According to SevenNet-l3i5 (machine-learned potential), Lu2SiO5 in #15 has a frequency of the lowest Γ-point optical mode (negative values denote imaginary frequencies) of 74.73 1/cm.
According to PET-OMat-S (machine-learned potential), NbVFe in Imma (+1.2% biaxial strain in the (010) plane) has a strain energy per atom of 3.087 meV atom⁻¹ and a direction-averaged in-plane stress σip (positive for tension) of 2.832 GPa.
At the optB86b-vdW level, CaAu2Si in #166 shows a formation energy from the elements of -0.45 eV per atom.
At the r2SCAN50 level, ordered In0.75Al0.25P0.75Sb0.25 in #25 (+1% (100) biaxial strain) shows a calculated minimum vertical band gap of 3.314 eV, a strain energy per atom of 2.423 meV atom⁻¹ and a direction-averaged in-plane stress σip (positive for tension) of 1.502 GPa.
According to PET-OMat-S (machine-learned potential), NaCu3TiS4 in #215 has a compression modulus of 55 GPa.
According to LDA, CuPbSeTe in #31 has a formation energy from the elements of -0.17 eV per atom.
At the SCAN level, MgLaNi2Bi2 in #164 (remark: doubtful: it includes the strain energy of another functional's geometry) shows a formation energy from the elements of -0.44 eV per atom.
At the GFN1-xTB (tight binding) level, Pb3SnSeTe3 in #123 (remark: without LO-TO splitting) shows a maximum zone-center phonon frequency (no LO-TO splitting) of 175 1/cm.
According to r2SCAN, Sr2AuBiO6 in C2/m has a static k value of 15.3.
According to PET-OMat-S (machine-learned potential), spinel Mg2GeO4 (remark: without LO-TO splitting) has a maximum zone-center phonon frequency (no LO-TO splitting) of 717 1/cm. Experimentally, Mg2GeO4 (Fd-3m) has a highest zone-centre phonon of 777 cm⁻¹ (powder, Raman).
At the PBEsol+D3 level, KAgO2 in #12 (remark: doubtful: it relaxed to a cell whose proportions differ from the given one's by over 8%) shows a calculated energy band gap of 0.64 eV.
At the r2SCAN-L level, Ca4Cu in #221 shows an average DOS within approximately ±0.2 eV of the Fermi level of 0.936 states/eV per atom.
At the LDA level, Cs2SiH6 in Fm-3m shows a V/N of 15.2 Å³ per atom.
At the optB88-vdW level, PdPtGe in #186 shows a V/N of 16.7 Å³ per atom.
At the r2SCAN level, MgAuZn in #6 shows a V/N of 16.5 Å³ per atom.
At the PBEsol level, MgSe2 in #58 shows a G_VRH of 22.86 GPa, an aggregate Young's modulus Y (VRH) of 59.97 GPa, a Poisson's ratio (Hill) of 0.312, a vL (polycrystal) of 4.344 km s⁻¹ and an isotropic aggregate VS of 2.273 km s⁻¹.